SnGe₂Se₂Te (110) surface [Cmc2₁], 11.4 Å film by DFT-HSE06 → surface energy σ 0.0 J m⁻²
Sc₅Ge₃ [P6₃/mcm], aluminum substituting for germanium, 1 in 12 by BEEF-vdW → mean density of states in a window of roughly ±0.4 eV centred on E_F 0.698 states/eV per atom
ordered HfS₀.₇₅Se₁.₂₅ [P3m1], tellurium substituting for selenium (site 4 of 5), 1 in 20 by rVV10 → substitution energy 0.9 eV
hexagonal sodium phosphide (10-10) surface, 4.3 Å film by DFT-r2SCAN → surface energy σ 0.5 J m⁻²
Ir₅Rh₄ (010) surface [Immm], 8.1 Å film by r2SCAN+SOC → work function φ 4.7 eV
SnGeO4 [Cmmm], As substituting for O (next to 2 Ge and 1 Sn), 1 in 16 by DFT-r2SCAN → net magnetic moment of the simulation cell (spin only) 1 μB, largest single-site spin moment (m_max) 0.456 μB
Si₂CGe [Pmm2], neutral vacant germanium site (site 3 of 3), 48-atom cell by DFT-r2SCAN → mean density of states in a window of roughly ±0.4 eV centred on E_F 0.113 states/eV per atom
CaSc₄Pd₅ (110) surface [P4/mmm], 9.4 Å film by PET-MAD-S 1.6 (machine-learned potential) → surface energy σ 1.2 J m⁻²
Ba₃Pt₇Cu₂ [R-3m] by DFT-HSE06 → mean density of states in a window of roughly ±0.4 eV centred on E_F 0.267 states/eV per atom
Ti₂FeCoSb₂ [I-42d] by DFT-r2SCAN → mean density of states in a window of roughly ±0.4 eV centred on E_F 0.411 states/eV per atom, spin polarisation near the Fermi level -62.48 %, largest single-site spin moment (m_max) 1.613 μB
InAl₅As₆ (100) surface [C2], 18.3 Å film by HSEsol → ionization potential (IP) 5.8 eV
Zr₂Mo₃Ge₄ (100) surface [P2₁/c], 12.8 Å film by PET-OMat-S (machine-learned potential) → surface energy σ 1.5 J m⁻²
Co₄Pt₃ (100) surface [I4/mmm], 5.3 Å film by DFT-PBEsol (remark: doubtful: the cells may differ in a second way, such as a distortion that only some of them made, so their differences needn't come from the stated change) → net spin moment 1.2 μB per atom
Hf₃Zr₃TaN₈ [R-3m] by HSE12s → mean density of states in a window of roughly ±0.4 eV centred on E_F 0.237 states/eV per atom
CaP₄ (010) surface [P2₁/c], 5.2 Å film by DFT-HSE06 → calculated electronic band gap 1.1 eV
Hf₄C₃N, (110) film, about 11 Å thick ({100} on the underlying cubic axes) by DFT-r2SCAN → mean density of states in a window of roughly ±0.2 eV centred on E_F 0.147 states/eV per atom
Cr4AlTe8 [F-43m], (001) surface, 5.5 Å film by DFT-HSE06 → largest single-site spin moment (m_max) 3.438 μB
Ti3Cu4Ge2 [P-62m] by r2SCAN+rVV10 → calculated electronic band gap 0.0 eV
Sr₂P (001) surface [Fd-3m], 12.5 Å film by r2SCAN+D3(BJ) → surface energy σ 0.5 J m⁻²
NiCuAl₃ [R3m], neutral copper antisite on the nickel site, 35-atom cell, from the pure elements by r2SCAN+rVV10 → formation energy E_f 0.6 eV
CuAgCdSnSe4 [C2] by r2SCAN-L → average volume per atom 27 Å³/atom
CaWO4 [P2/c] by DFT-r2SCAN → bulk modulus K 84 GPa; vs expt.: CaWO4 (scheelite, I41/a): bulk modulus 77 GPa (powder, high-pressure X-ray diffraction)
ScAgZn₂ [F-43m], neutral vacant scandium site, 32-atom cell, from the pure elements by DFT-HSE06 (remark: doubtful: it includes the strain energy of another functional's geometry) → formation energy E_f 0.7 eV
Ta₂NbWSi₈ [P2/m], neutral vacant tantalum site (site 1 of 2), 24-atom cell by DFT-r2SCAN → mean density of states in a window of roughly ±0.4 eV centred on E_F 0.305 states/eV per atom
Hf3TaS2Se6 [P2/m] by rVV10 → lowest zone-center optical phonon frequency (negative if imaginary) 46.52 cm-1
ordered BeZn₀.₅Cd₀.₅S₀.₅Te₁.₅ [C2] by DFT-HSE06 → formation energy from the elements -0.6 eV atom⁻¹
ordered GeSb₂Se₁.₅Te₂.₅ [Cm], arsenic substituting for tellurium (site 5 of 5), 1 in 15 by r2SCAN+rVV10 → substitution energy 0.3 eV
HfAsO4F [C2/m], neutral As vacancy, 28-atom cell by r2SCAN+D3(BJ) → net magnetic moment of the simulation cell (spin only) 1 μB, largest single-site spin moment (m_max) 0.824 μB
Pt2PdAl [P4/mbm], neutral Pt-on-Pd antisite, 32-atom cell by HSE03 → mean density of states in a window of roughly ±0.4 eV centred on E_F 0.494 states/eV per atom
ordered In₀.₅Ga₀.₅S₀.₅Se₀.₅ [Pmn2₁] by DFT-r2SCAN (remark: doubtful: it relaxed to a cell whose proportions differ from the given one's by over 8%) → θ_D from elastic constants 212.2 K
In4Ga3P3Sb4 [P1], Pb substituting for In (site 2 of 4), 1 in 8 by r2SCAN+rVV10+SOC → calculated occupied-unoccupied gap 0.000 eV
Cr₄GeSe₈ [F-43m], neutral germanium antisite on the selenium site (3-fold site), 26-atom cell by DFT-HSE06 → mean density of states in a window of roughly ±0.4 eV centred on E_F 0.144 states/eV per atom, spin polarisation near the Fermi level -26.58 %, net magnetic moment of the simulation cell (spin only) 22.13 μB, largest single-site spin moment (m_max) 3.074 μB